First-principles data

r2SCAN+DMFT at 600 K with a fixed double counting run on chromium diboride in P63/mmc, double counting: fixed, bands: r2scan, kelvin: 600 finished: proportion of states on the magnetic ions at the poorer edge of the DMFT band gap, defined as 0 if the gap is absent or set by a broad band = 0.00 %
DFT (r2SCAN) run on W3In in Pm-3n finished: net magnetization = 0.00 μB per atom
r2SCANh run on strontium monoxide in R3m finished: calculated minimum direct energy gap = 4.50 eV, density = 4.73 g/cm^3, energy relative to competing phases = 226 meV/atom; vs observed: SrO (Fm-3m): smallest direct gap 5.79 eV (at X, at an unstated temperature, by optical measurements, on a single crystal), density 5.009 g/cm³ (298 K)
DFT (r2SCAN) run on lithium tetraiodoindate in P21/c finished: r2SCAN electronic dielectric constant = 4.08
DFT (r2SCAN) run on Mg3VO4 in Cmmm finished: compression modulus = 173 GPa
DFT (r2SCAN) run on PtAu2O5 in Pbam, spin-unpolarized finished: ΔE_f = -0.25 eV/atom
hybrid DFT (HSE06) run on CaIrO4 in P2/c finished: calculated minimum direct energy gap = 2.10 eV
DFT (PBEsol) run on TaMoMn4Al2 in P4/mmm finished: shear modulus G = 118 GPa, E-modulus = 303 GPa
r2SCAN+U run on Ba2BiCoO5 in Ima2 finished: largest atom-resolved magnetic moment = 2.72 μB, spontaneous magnetization = 0.00 T, energy advantage of parallel spin alignment over the best alternative arrangement = -6 meV per magnetic atom
hybrid DFT (HSE06) run on Ga5P3Se2S in Pmm2 finished: calculated E_gap = 2.35 eV
r2SCAN+rVV10 run on KZr3F13 in R-3m finished: density = 3.98 g/cm^3, energy relative to competing phases = 54 meV/atom, cohesive energy E_c = 5.74 eV/atom
r2SCAN+rVV10 run on CoNb8Si2Te8 in Pccm (remark: with spin-orbit coupling) finished: energy relative to competing phases = 41 meV/atom
DFT (r2SCAN) run on CoAlB in Cmcm finished: ΔE_f = -0.17 eV/atom
r2SCAN+U run on Al2V3O6 in C2/m, (11-1)-oriented surface finished: surface energy σ = 1.48 J m-2
r2SCAN+rVV10 run on Ga3RhO6 in R3 finished: ΔE_f = -1.81 eV/atom
DFT (r2SCAN) run on Ta3Ni4Sn4 in I-42m, (211)-oriented surface, spin-unpolarized finished: surface energy σ = 1.91 J m-2
rev-vdW-DF2 run on YInTeSe in R3m finished: calculated minimum direct energy gap = 1.20 eV
DFT (r2SCAN) run on MgVSiO4 in P4122 finished: net magnetization = 0.00 μB per atom
a learned potential, harmonic, on a structure that the potential relaxed and DFT didn't run on Rb3Fe2GaO6 in P21 finished: lowest zone-center optical phonon frequency (MLIP, imaginary shown as negative) = 37 1/cm, highest Γ-point phonon frequency without LO-TO splitting (machine-learning potential) = 824 1/cm, lowest cell-doubling zone-boundary phonon frequency (MLIP, imaginary modes shown as negative) = 11 1/cm, largest imaginary phonon frequency from a machine-learning potential (given as negative, 0 if none) = 0 1/cm, phonon ω_max (MLIP) = 826 1/cm, ⟨ω_ph⟩ (ML potential) = 286 1/cm
DFT (r2SCAN) run on LiTa12O12 in P4/mmm, plane: (0 0 1), along: 1 0 0 finished: τ_ideal on (001) along [100] = 31.7 GPa, shear strain at peak stress = 30 %
r2SCAN+rVV10 run on HgGeSb2 in I-42d, (112)-oriented surface finished: surface energy σ = 0.49 J m-2
DFT (r2SCAN) run on La2Ge2VN5 in C2 finished: density = 5.50 g/cm^3, energy relative to competing phases = 150 meV/atom, cohesive energy E_c = 5.36 eV/atom
DFT (r2SCAN) run on Li2MgCdHfO5 in P1 finished: shear modulus G = 71 GPa, E-modulus = 181 GPa
DFT (r2SCAN) run on Fe5SiB2 in I4/mcm, (110) surface finished: surface energy σ = 2.43 J m-2